crystal; space group; case; experiment; method; remark; result
NaBiSeTe; P3m1; -; -; PBEsol; -; volume per atom 35.3 A^3/atom
ordered Mg₀.₆Zn₀.₄O; R3̄m; uniaxial strain ε = -1.5% along [0001]; -; PBE; -; "hole effective mass m_h* harmonically averaged over directions 1.192 mₑ; E(ε) − E(0) 2.025 meV per atom; tension-positive uniaxial stress -4.138 GPa"
double perovskite Ba₂CaTeO₆; -; at 12 GPa; -; PBE; -; ε(0) 15.4
Sc₂InAlO₆; R3; +1% biaxial strain parallel to (0001); -; r²SCAN; -; CBM effective mass 0.51 mₑ
double perovskite strontium copper tungstate; -; uniaxial strain ε = +3% along [100]; Sr2CuWO6 (I4/m): ordered moment = 0.57 μB (for Cu, at 3 K, by neutron diffraction, on a powder); AM05; -; "density of states N(E) averaged over approximately E_F ± 0.2 eV 0.444 states/eV per atom; maximum local spin moment 0.000 Bohr magnetons"
ZnSn₃O₄; P4mm; -; -; PBE+D3(BJ); -; hole effective mass m_h* harmonically averaged over directions 0.941 mₑ
Ca₂TiCrO₆; P4/mmm; -; -; PET-OMat-S (machine-learned potential); -; lowest optical phonon frequency at Γ (imaginary shown as negative) -103.5 cm^-1
LiMg₂Sn; Cm; applied [100]–[010] shear of +4.5%; -; LDA; -; "density of states N(E) averaged over approximately E_F ± 0.2 eV 0.334 states/eV per atom; average v_F 8.882 10⁵ m/s; E(ε) − E(0) 2.381 meV per atom; shear stress 0.808 GPa"
manganese dichloride; -; sheet; -; PBEsol; -; CBM effective mass 1.38 mₑ
germanium monoselenide; -; sheet; -; PBE; -; ionization potential 4.21 eV
NbVO5; Cm; -; -; PBE; -; hole effective mass m_h* harmonically averaged over directions 2.039 mₑ
cubic strontium fluoride; Fm3̄m; +2% biaxial strain parallel to (110); -; LDA; -; "E(ε) − E(0) 4.689 meV per atom; mean in-plane stress (negative in compression) 2.658 GPa"
VNbO₄; Cmmm; -; -; PET-OMat-S (machine-learned potential); -; volume per atom 11.6 A^3/atom
SnNb3Ge4; Pmm2; -; -; PBE; -; theoretical band gap E_g 0.00 eV
ordered Si₀.₃₇₅Ge₀.₆₂₅; P4̄3m; -0.5% biaxial strain parallel to (001); -; LDA; -; volume per atom 20.7 A^3/atom
Pb₄Zr₂Sb₂O₁₃; Imm2; -3.6% axial strain along [100] at fixed cross-section; -; rSCAN; doubtful; hole effective mass m_h* harmonically averaged over directions 0.934 mₑ